Computed values

| crystal | space group | case | method | result | lab value |
|---|---|---|---|---|---|
| AgNiIn2Bi2 | F222, No. 22 | - | mBEEF | D(E) averaged from about 0.2 eV below to about 0.2 eV above E_F 0.441 states/eV per atom | - |
| CoPd2Si6 | P-3m1, No. 164 | at the lattice parameters of CoNi2Si6 | SCAN | D(E) averaged from about 0.2 eV below to about 0.2 eV above E_F 0.133 states/eV per atom | - |
| Cu2Sb-type MnAlGe | - | +1% isotropic strain within the (110) plane | HSE12 | D(E) averaged from about 0.2 eV below to about 0.2 eV above E_F 0.219 states/eV per atom; spin polarization ratio near the Fermi energy 9.15 %; maximum local spin moment 4.049 μB | unstrained MnAlGe (P4/nmm): ordered moment = 1.4 μB (powder, for Mn, neutron diffraction) |
| MoMn2Al | Fm-3m | -4.5% biaxial strain in the (001) plane | vdW-DF2 | D(E) averaged from about 0.2 eV below to about 0.2 eV above E_F 0.870 states/eV per atom; average electron speed at the Fermi level 2.154 10⁵ m/s; spin polarization ratio near the Fermi energy -66.92 %; maximum local spin moment 0.609 μB; strain energy per atom 54.05 meV atom⁻¹; average in-plane stress (tensile positive) -14.23 GPa | - |
| Al2BiSe | R-3m | - | PBEsol+SOC | D(E) averaged from about 0.2 eV below to about 0.2 eV above E_F 0.343 states/eV per atom | - |
| Ir2PdGa | P4/mmm, No. 123 | at the lattice parameters of Ir2NiGa | r²SCAN | D(E) averaged from about 0.2 eV below to about 0.2 eV above E_F 0.617 states/eV per atom; average electron speed at the Fermi level 4.303 10⁵ m/s | - |
| TiCoAl | I4mm, No. 107 | -0.5% [001] uniaxial strain | MS1 | D(E) averaged from about 0.2 eV below to about 0.2 eV above E_F 0.958 states/eV per atom; average electron speed at the Fermi level 2.109 10⁵ m/s; strain energy per atom 0.092 meV atom⁻¹; stress along the uniaxial loading direction (positive for tension) -0.334 GPa | - |
| Sc3Pd2Zn | P4/mmm, No. 123 | - | TM | D(E) averaged from about 0.2 eV below to about 0.2 eV above E_F 0.608 states/eV per atom | - |